According to DFT (r2SCAN), ZnFe2TcO6 (R3) has a volume of 10.4 Å³ per atom.
According to r2SCAN+rVV10, BaMn2Sn2 (I4/mmm) has a volume of 26.1 Å³ per atom.
According to DFT (r2SCAN), Cs2Pt (cesium platinide) (P63/mmc) has a volume of 38.0 Å³ per atom.
At the DFT (r2SCAN) level, Ag3GeO4 (P-43n) shows a volume of 13.7 Å³ per atom.
According to DFT (r2SCAN), K2Fe3Se4 (Ibam) has a volume of 24.1 Å³ per atom.
According to r2SCAN+U, rhombohedral FeF3 (R-3c) has a volume of 12.8 Å³ per atom. Experiment gives it a volume of 12.98 Å³/atom (diffraction).
According to DFT (r2SCAN), NaSnF3 (sodium trifluorostannate) (R3m) has a volume of 17.6 Å³ per atom.
According to DFT (PBE), K2Cr2S5 (Fdd2) has a volume of 28.4 Å³ per atom.
At the r2SCAN+rVV10 level, Li2AuCl3 (C2/m) shows a volume of 21.9 Å³ per atom.
According to DFT (r2SCAN), AlSbO4 (aluminum antimonate) (Cmmm) has a volume of 10.2 Å³ per atom.
According to DFT (PBE), Mn2O2(SO4) (P-42m) has a volume of 14.8 Å³ per atom.
At the DFT (r2SCAN) level, LaAlGe (lanthanum aluminum germanide) (P42mc) shows a volume of 23.6 Å³ per atom. Experiment gives LaAlGe (I41md) a volume of 23.23 Å³/atom (diffraction).
At the DFT (r2SCAN) level, MgBeAlB13 (C2/m) shows a volume of 8.0 Å³ per atom.
At the DFT (r2SCAN) level, LiAl(CN2)2 (Pnnm) shows a volume of 9.8 Å³ per atom.
According to r2SCAN+rVV10, PbSb2O6-type SrSb2O6 (P-31m) has a volume of 14.3 Å³ per atom. When it is measured, the volume is 14.35 Å³/atom (294 K, diffraction).
At the DFT (r2SCAN) level, elpasolite Cs2KScCl6 shows a volume of 32.5 Å³ per atom.
According to DFT (r2SCAN), CaGaSn (P63/mmc) has a volume of 25.6 Å³ per atom.
At the hybrid DFT (HSE06) level, cation-ordered orthorhombic zinc titanium nitride shows a volume of 12.0 Å³ per atom.
At the DFT (r2SCAN) level, KPbF3 (P213) shows a volume of 20.8 Å³ per atom.
At the PBE0 level, tetragonal yttrium oxyfluoride shows a volume of 13.3 Å³ per atom. Experiment gives YOF (R-3m) a volume of 13.10 Å³/atom (diffraction).
According to r2SCAN+rVV10, Sr3P2S8 (P-3) has a volume of 23.5 Å³ per atom.
At the r2SCAN+U level, Mg3NiO4 (Pm-3m) shows a volume of 9.3 Å³ per atom.
According to r2SCAN+rVV10, SmMgN2S (P4/nmm) has a volume of 17.3 Å³ per atom.
At the DFT (r2SCAN) level, CeSc4Al5 (R-3m) shows a volume of 20.4 Å³ per atom.
At the DFT (r2SCAN) level, GaCrSe2 (R-3m) shows a volume of 20.6 Å³ per atom.
According to r2SCAN+rVV10, K4MnO3I2 (C2/m) has a volume of 30.9 Å³ per atom.
At the DFT (r2SCAN) level, MoBr2Cl (C2/c) shows a volume of 25.6 Å³ per atom.
At the DFT (r2SCAN) level, MnCo2B (I-4) shows a volume of 9.8 Å³ per atom.
According to DFT (PBE), L12 TaCo3 (Pm-3m) has a volume of 12.0 Å³ per atom. When TaCo3 (Pm-3m) is measured, the volume is 12.36 Å³/atom (diffraction).
At the DFT (r2SCAN) level, PbMn3O6 (R3) shows a volume of 11.4 Å³ per atom.
At the r2SCAN+D4 level, Th2RhBi2 (Pn-3m) shows a volume of 29.8 Å³ per atom.
At the DFT (r2SCAN) level, Li6Cd3As4 (R3m) shows a volume of 18.7 Å³ per atom.